DFT results

- CdHgSeTe [R3m, rhombohedral], In substituting for Cd (In<sub>Cd</sub>), 1 out of 7: TPSS calculated gap between filled and empty levels 0.000 eV
- ordered Cd<sub>0.5</sub>Mg<sub>0.5</sub>S [P3m1, trigonal], neutral Cd vacancy (V<sub>Cd</sub>), 36-site supercell: GGA-PBE net spin moment of the cell 1.984 μB, largest spin moment on one atom 0.239 μB
- Si2CGe [P-4m2], neutral C-on-Ge antisite, 32-atom cell, from the pure elements: revPBE+D3(BJ) (remark: doubtful: it includes the strain energy of another functional's geometry) defect formation energy -0.54 eV
- Hf6ZrSnO16 [Amm2]: HSE (remark: doubtful: it includes the strain energy of another functional's geometry) energy of mixing from Hf3ZrO8 and Hf3SnO8 in the I-42m structure 3.854 meV/atom
- CuGaI<sub>4</sub> [C2/m, monoclinic]: vdW-DF-cx volume 30.9 Å³ per atom [measured: CuGaI4 (I-4): volume = 35.91 Å³/atom (diffraction)]
- Sr<sub>2</sub>HfTiO<sub>6</sub>(100) slab [I4/m, tetragonal], 5.7 Å slab: PBE+U (remark: doubtful: it includes the strain energy of another functional's geometry) surface energy 1.08 J/m²
- Sb<sub>2</sub>Te<sub>3</sub> [R-3m, rhombohedral], two-dimensional (2D) nanosheet, 2-layer: HSE ionization potential 4.82 eV
- Hf<sub>2</sub>SnS<sub>3</sub>Se<sub>3</sub> [Cm, monoclinic], two-dimensional (2D) nanosheet, 2-layer: LAK ionization potential 6.30 eV
- ordered Hf<sub>0.5</sub>Zr<sub>0.5</sub>O<sub>2</sub>(110) slab [I4<sub>1</sub>/a, tetragonal], 3.6 Å slab: PBE0@PBE calculated band gap 6.30 eV
- L10 MnGa [P4/mmm], (110) surface, 9.4 Å film: SevenNet-0 (machine-learned potential) surface energy 1.32 J/m²
- Hf<sub>2</sub>S [P6<sub>3</sub>/mmc, hexagonal]: GGA-PBEsol energy of formation -1.12 eV per atom
- C14 ZrAl<sub>2</sub>(10-10) slab [P6<sub>3</sub>/mmc, hexagonal], 9.1 Å slab: r²SCAN mean distance to the nearest neighbour 2.740 Å, distance between the film's outermost nuclei 8.010 Å, shortest distance between two atoms 2.481 Å
- In<sub>3</sub>Ga<sub>4</sub>AlP<sub>8</sub> [Pm, monoclinic], Si substituting for Ga (Si<sub>Ga</sub>) (site 2 of 4), 1 out of 8: GGA-PBE (remark: doubtful) substitution energy 1.26 eV
- Na2HgO2 [I4/mmm]: GGA-PBEsol (remark: doubtful: it includes the strain energy of another functional's geometry) energy of formation -1.09 eV per atom
- Pt<sub>6</sub>Se<sub>5</sub>STe<sub>6</sub> [P31m, trigonal]: r2SCAN+D3(BJ) energy of mixing from PtSTe and PtSeTe in the P-3m1 structure 0.631 meV/atom
- VSi<sub>2</sub>(001) slab [Fddd, orthorhombic], 12.5 Å slab: GGA-PBEsol calculated band gap 0.00 eV [measured: bulk VSi2 (P6222): band gap = 0 eV (a metal, no gap)]